- CeCo₃B₂ (space group P6/mmm): rev-vdW-DF2 local spin moment on Ce 0.00 Bohr magnetons, local spin moment on Co 0.00 Bohr magnetons
- cerium tetraboride (space group P4/mbm): vdW-DF2 local spin moment on Ce 0.38 Bohr magnetons
- cerium hexaboride (space group Pm3̄m): LAK local spin moment on Ce 1.11 Bohr magnetons; vs experiment: ordered moment 0.7 μB (CaB6 type, for Ce, 1.3 K)
- cerium tritelluride (space group Cmcm): SCAN local spin moment on Ce 0.91 Bohr magnetons
- CsCeCdSe3 (space group Cmcm): optB86b-vdW local spin moment on Ce 0.99 Bohr magnetons
- filled skutterudite CeFe₄P₁₂ (space group Im3̄): DFT (LDA) local spin moment on Ce 0.00 Bohr magnetons
- zircon-type cerium vanadate: DFT-HSE06 local spin moment on Ce 0.95 Bohr magnetons
- NaCeP₂Se₆ (space group P2₁/c): r2SCANh local spin moment on Ce 1.00 Bohr magnetons
- Ce₁₅B₈N₂₅ (space group R3̄c): DFT-PBEsol local spin moment on Ce 0.00 Bohr magnetons
- CeRhIn5 (space group P4/mmm): B3LYP local spin moment on Ce 1.00 Bohr magnetons; vs experiment: ordered moment 0.8 μB (for Ce, approximate value)
- CeIr2 (space group Fd-3m): rVV10 local spin moment on Ce 0.00 Bohr magnetons
- CePt (space group Cmcm): BLYP local spin moment on Ce 0.70 Bohr magnetons
- CeRhAs (space group Pnma): r2SCAN+D4 local spin moment on Ce 0.32 Bohr magnetons
- CeAl2 (space group Fd-3m): r2SCANh local spin moment on Ce 1.11 Bohr magnetons; vs experiment: ordered moment 0.53 μB (for Ce)
- CeIn₃ (space group Pm3̄m): optB88-vdW local spin moment on Ce 0.87 Bohr magnetons; vs experiment: ordered moment 0.6 μB (for Ce, neutron scattering)
- hexagonal cerium(III) oxide: revPBE local spin moment on Ce 0.83 Bohr magnetons